Calculated properties

formula  space group  system  method  remark  result  expt.
MgBeZn2Te4  P3m1  -  HSE06  -  calculated widest gap near the Fermi level 2.626 eV; calculated gap between filled and empty levels 2.626 eV  -
GaAl3PAs3  Pmm2  In substituting for Ga, 1 in 4  GW (G0W0 from HSE06)  -  calculated widest gap near the Fermi level 1.917 eV; calculated gap between filled and empty levels 1.917 eV  -
La2SnO5  Pbam  substitutional S impurity at the O site (SO) (next to 4 La), 1 in 20  rev-vdW-DF2  -  calculated widest gap near the Fermi level 1.558 eV; calculated gap between filled and empty levels 1.558 eV  -
Sr2MnWO6  P21/c  neutral O monovacancy (VO) (site 1 of 3), 40-atom cell  HSE12  not the ground state  calculated widest gap near the Fermi level 1.280 eV; calculated gap between filled and empty levels 0.000 eV; net spin moment of the cell 18 μB; largest spin moment on one atom 4.383 μB  -
In7P6As  Cm  substitutional Sb impurity at the P site (SbP) (site 6 of 6), 16.7% Sb  HSE06  -  calculated widest gap near the Fermi level 0.648 eV; calculated gap between filled and empty levels 0.648 eV  -
Mg2Cd2HgTe5  C2  neutral Hg-on-Cd antisite, 30-atom cell  DD-r²SCANH  -  calculated widest gap near the Fermi level 2.148 eV; calculated gap between filled and empty levels 2.148 eV  -
chalcopyrite ZnSnAs2  -  substitutional Cu impurity at the Sn site (CuSn), 1 in 10  HSE06  -  calculated widest gap near the Fermi level 0.515 eV; calculated gap between filled and empty levels 0.000 eV  undoped ZnSnAs2 (I-42d): band gap 0.7 eV (polycrystal, thermal gap from Arrhenius slope of high-temperature conductivity)
thortveitite-type Sc2Ge2O7  -  substitutional Sn impurity at the Ge site (SnGe), 1 in 6  r2SCAN  -  calculated widest gap near the Fermi level 4.686 eV; calculated gap between filled and empty levels 4.686 eV  -
YVO4  I41/amd  Ir substituting for V, 1 in 6  vdW-DF3-opt2  doubtful  calculated widest gap near the Fermi level 1.629 eV  undoped YVO4 (I41/amd): band gap 3.8 eV
Ga2Al5P4As3  R3m  neutral Al monovacancy (VAl) (site 1 of 5), 42-atom cell  HSE06  -  calculated widest gap near the Fermi level 0.986 eV; calculated gap between filled and empty levels 0.071 eV; net spin moment of the cell 3 μB; largest spin moment on one atom 0.416 μB  -
β-GaTe  -  -  DD-RSH-CAM  -  calculated widest gap near the Fermi level 1.043 eV; calculated gap between filled and empty levels 1.043 eV  GaTe (P63/mmc): smallest direct gap 1.45 eV (film, optical transmission)
Al4TiO8  C2/m  Zn substituting for Al (4-fold site), 1 in 12  HISS  -  calculated widest gap near the Fermi level 3.688 eV; calculated gap between filled and empty levels 0.480 eV; net spin moment of the cell 1 μB; largest spin moment on one atom 0.364 μB  -
orthorhombic CaZrO3  -  substitutional Si impurity at the O site (SiO) (3-fold site), 1 in 24  HSE06  -  calculated widest gap near the Fermi level 2.276 eV; calculated gap between filled and empty levels 1.404 eV; net spin moment of the cell 2 μB  -
BaH2TeO2F4  Pmn21  -  RS-DDH  -  calculated widest gap near the Fermi level 8.315 eV; calculated gap between filled and empty levels 8.315 eV  optical gap 5.9 eV
BaSnO3  I4/mcm  substitutional Cl impurity at the O site (ClO) (site 2 of 2), 1 in 18  PBEsol  -  calculated widest gap near the Fermi level 0.498 eV; calculated gap between filled and empty levels 0.000 eV  undoped BaSnO3 (cubic perovskite, Pm-3m): band gap 2.99 eV (single crystal, 300 K, optical absorption)
K4InBr5  I4/m  substitutional S impurity at the Br site (SBr) (next to 2 In and 4 K), 1 in 20  r²SCAN0  -  calculated widest gap near the Fermi level 2.292 eV; calculated gap between filled and empty levels 1.739 eV; net spin moment of the cell 1 μB; largest spin moment on one atom 0.191 μB  -